Calculated properties

| crystal | space group | functional | atomic volume [Å³/atom] | observed |
|---|---|---|---|---|
| Y6BiP4 (yttrium bismuth phosphide) | Cmcm | r2SCAN+rVV10 | 24.9 | - |
| Sr2InGa3 | Cm | r2SCAN meta-GGA | 25.1 | - |
| Rb2PoBr6 | I4/m | r2SCAN+rVV10 | 35.0 | - |
| Y3Ru4Si12 (yttrium ruthenium silicide) | Cmce | r2SCAN meta-GGA | 16.0 | - |
| Mg5In2Sn | Immm | r2SCAN meta-GGA | 22.5 | - |
| RbPbMn2Br8 (rubidium lead manganese bromide) | P-3 | r2SCAN+U+rVV10 | 33.0 | - |
| Y2NiAlO6 (yttrium nickel aluminum oxide) | P21/c | r2SCAN+U | 10.5 | - |
| tetragonal Ru2Si3 | P-4c2 | r2SCAN meta-GGA | 13.7 | volume 13.47 Å³/atom (diffraction) |
| La3Ru8P8 (lanthanum ruthenium phosphide) | P4/mmm | r2SCAN meta-GGA | 18.4 | - |
| KTmTe2 | R-3m | r2SCAN+rVV10 | 34.0 | - |
| C16H19BrN2O | P-1 | r2SCAN+rVV10 | 8.7 | - |
| Sc-Rh-Pt-Al compound Sc2RhPtAl4 | Amm2 | r2SCAN meta-GGA | 17.2 | - |
| CsPmCr2O8 (cesium promethium chromium oxide) | P-3m1 | r2SCAN meta-GGA | 20.5 | - |
| TiAgZn | P4/nmm | r2SCAN meta-GGA | 16.1 | - |
| KBCF6 | P21/c | r2SCAN meta-GGA | 13.2 | volume 13.65 Å³/atom (diffraction) |
| Y-Ru-Ga compound Y2RuGa | P4/mmm | r2SCAN meta-GGA | 21.1 | - |